DFT results

At the DD-r²SCANH level, triclinic HgCoC₄N₄Se₄ (No. 1) shows a computed widest gap in the density of states around EF of 3.595 eV, a computed occupied-unoccupied gap of 3.595 eV and a largest single-site spin moment (m_max) of 2.582 μ_B.
According to hybrid DFT (HSE06), monoclinic Ag₂Hg₇P₈Br₆ (No. 12) has a computed widest gap in the density of states around EF of 1.598 eV and a computed occupied-unoccupied gap of 1.598 eV.
At the DFT (r2SCAN) level, In2Al6P5As3 (P3m1) shows a computed widest gap in the density of states around EF of 1.176 eV and a computed occupied-unoccupied gap of 1.176 eV.
According to DD-r²SCANH, thoreaulite (Ta₂SnO₆) has a computed widest gap in the density of states around EF of 3.459 eV and a computed occupied-unoccupied gap of 3.459 eV.
According to hybrid DFT (HSE06), wolframite-type indium niobate has a computed widest gap in the density of states around EF of 4.815 eV and a computed occupied-unoccupied gap of 4.815 eV.
According to hybrid DFT (HSE06), rhombohedral Ga₄AlP₂Sb₃ (No. 160) has a computed widest gap in the density of states around EF of 0.233 eV and a computed occupied-unoccupied gap of 0.233 eV.
According to hybrid DFT (HSE06), Te incorporated on the S sublattice (Te_S) in a sheet of InGeS₃ (16.7% Te doping) has a computed widest gap in the density of states around EF of 2.238 eV and a computed occupied-unoccupied gap of 2.238 eV.
At the r²SCAN+SOC level, Ti incorporated on the Gd sublattice (Ti_Gd) in monoclinic gadolinium niobate (1 in every 4 substituted) shows a computed widest gap in the density of states around EF of 2.666 eV and a computed occupied-unoccupied gap of 0.581 eV. Experimentally, undoped GdNbO4 (monoclinic fergusonite, C2/c) has a band gap of 4.93 eV (powder, UV-vis diffuse reflectance).
According to hybrid DFT (HSE06), Pb incorporated on the Ag sublattice (Pb_Ag) in rhombohedral CaAg₂C₂O₆ (No. 148) (1 in every 8 substituted) has a computed widest gap in the density of states around EF of 1.853 eV, a computed occupied-unoccupied gap of 0.806 eV, a total spin moment ms of the cell of 0.999 μ_B and a largest single-site spin moment (m_max) of 0.199 μ_B.
According to DFT (LDA), Se incorporated on the O sublattice (Se_O) in monoclinic KNaZnO₂ (No. 15) (5% Se doping) has a computed widest gap in the density of states around EF of 1.623 eV and a computed occupied-unoccupied gap of 1.623 eV.
According to hybrid DFT (HSE06), trigonal Ba₃HfTi₂O₉ (No. 164) has a computed widest gap in the density of states around EF of 3.710 eV and a computed occupied-unoccupied gap of 3.710 eV.
At the r²SCAN0 level, KAuCdSe2 (P-1) shows a computed widest gap in the density of states around EF of 3.623 eV and a computed occupied-unoccupied gap of 3.623 eV.
At the DFT (PBEsol) level, P substituting for As (site 3 of 3) in In2Al2As3Sb (Pmm2) (1 in 12) shows a computed widest gap in the density of states around EF of 0.346 eV and a computed occupied-unoccupied gap of 0.346 eV.
According to SCAN, Mo incorporated on the Hf sublattice (Mo_Hf) in monoclinic hafnium trisulfide (No. 11) (1 in every 8 substituted) has a computed widest gap in the density of states around EF of 0.684 eV and a computed occupied-unoccupied gap of 0.684 eV. When undoped HfS3 (ZrSe3 type, P21/m) is measured, the optical gap is 2.8 eV (optical absorption).
At the B1WC level, Cl substituting for F in LiOsF6 (R-3) (16.7% Cl) shows a computed widest gap in the density of states around EF of 2.518 eV, a computed occupied-unoccupied gap of 2.518 eV, a total spin moment ms of the cell of 3 μ_B and a largest single-site spin moment (m_max) of 2.208 μ_B.
According to hybrid DFT (HSE06), monoclinic SrAuO₂ (No. 12) has a computed widest gap in the density of states around EF of 3.088 eV and a computed occupied-unoccupied gap of 3.088 eV.
According to optB88-vdW, Sr substituting for Lu in KLi2LuSb2 (P-3m1) (1 in 4) has a computed widest gap in the density of states around EF of 0.736 eV and a computed occupied-unoccupied gap of 0.000 eV.
At the hybrid DFT (HSE06) level, cubic K₄Ta₃NbO₁₂ (No. 229) shows a computed widest gap in the density of states around EF of 3.292 eV and a computed occupied-unoccupied gap of 3.292 eV.
According to hybrid DFT (HSE06), Ag3P11 (Cm) has a computed widest gap in the density of states around EF of 1.492 eV and a computed occupied-unoccupied gap of 1.492 eV.
According to HSE06+D3(BJ), a neutral vacancy on the S sublattice (V_S) (site 3 of 6) in monoclinic Hf₅S₆Se₂Te₂ (No. 8) (supercell of 30 atoms) has a computed widest gap in the density of states around EF of 0.664 eV and a computed occupied-unoccupied gap of 0.000 eV.
At the HSE06+D3(BJ) level, Cl incorporated on the Se sublattice (Cl_Se) in triclinic Sb₄S₂SeTe₃ (No. 1) (1 in every 4 substituted) shows a computed widest gap in the density of states around EF of 0.659 eV and a computed occupied-unoccupied gap of 0.000 eV.
According to M08-HX, a neutral Ag interstitial in LiCa2AgCl6 (R3) (30-atom cell) has a computed widest gap in the density of states around EF of 4.706 eV and a computed occupied-unoccupied gap of 0.000 eV.
At the DD-r²SCANH level, Ga incorporated on the Al sublattice (Ga_Al) in tetragonal Al₂SiTe (No. 122) (1 in every 16 substituted) shows a computed widest gap in the density of states around EF of 1.713 eV and a computed occupied-unoccupied gap of 1.713 eV.
According to DD-RSH-CAM, Te incorporated on the S sublattice (Te_S) (site 1 of 3) in hexagonal BeLa₃AlS₇ (No. 173) (1 in every 28 substituted) has a computed widest gap in the density of states around EF of 3.053 eV and a computed occupied-unoccupied gap of 3.053 eV.
At the HISS level, stannite copper zinc germanium sulfide shows a computed widest gap in the density of states around EF of 2.375 eV and a computed occupied-unoccupied gap of 2.375 eV. Experiment gives Cu2ZnGeS4 (I-42m) a band gap of 2.25 eV (stannite, 300 K, direct).
At the DD-PBE0 level, a neutral vacancy on the O sublattice (V_O) (site 5 of 7) in rhombohedral MgZn₆O₇ (No. 160) (supercell of 42 atoms) shows a computed widest gap in the density of states around EF of 2.700 eV and a computed occupied-unoccupied gap of 2.700 eV.
At the hybrid DFT (HSE06) level, hexagonal yttrium indium oxide (No. 185) shows a computed widest gap in the density of states around EF of 3.595 eV and a computed occupied-unoccupied gap of 3.595 eV. As measured, it has a band gap of 3.8 eV (powder, diffuse reflectance edge).
According to hybrid DFT (HSE06), Al incorporated on the Si sublattice (Al_Si) (site 3 of 3) in tetragonal Si₅GeSn₄ (No. 119) (1 in every 15 substituted) has a computed widest gap in the density of states around EF of 0.605 eV and a computed occupied-unoccupied gap of 0.000 eV.
At the hybrid DFT (HSE06) level, Nb substituting for W in WO3 (P212121) (1 in 8) (remark: doubtful: the run may have ended in a false, metastable or unconverged electronic or spin state) shows a computed widest gap in the density of states around EF of 1.970 eV and a computed occupied-unoccupied gap of 0.000 eV. In the lab, undoped WO3 (monoclinic, P21/c) shows a band gap of 2.8 eV.
According to DD-RSH-CAM, Ge substituting for Si in Be2Si2P3As (C2) (1 in 16) has a computed widest gap in the density of states around EF of 1.794 eV and a computed occupied-unoccupied gap of 1.794 eV.
According to DD-r²SCANH, orthorhombic Cd₃ZnSn₂O₈ (No. 44) has a computed widest gap in the density of states around EF of 2.903 eV and a computed occupied-unoccupied gap of 2.903 eV.
According to vdW-DF2, Ga incorporated on the Nb sublattice (Ga_Nb) in triclinic Cu₃Nb₂O₈ (No. 2) (1 in every 4 substituted) (remark: not the ground state; doubtful: the moment doesn't fit the electron count, so bands are partly filled on this k-mesh) has a computed widest gap in the density of states around EF of 1.655 eV and a computed occupied-unoccupied gap of 0.000 eV. Experimentally, Cu3Nb2O8 (P-1) has a band gap of 2.5 eV (film, 145 nm, 295 K, UV-vis absorption edge).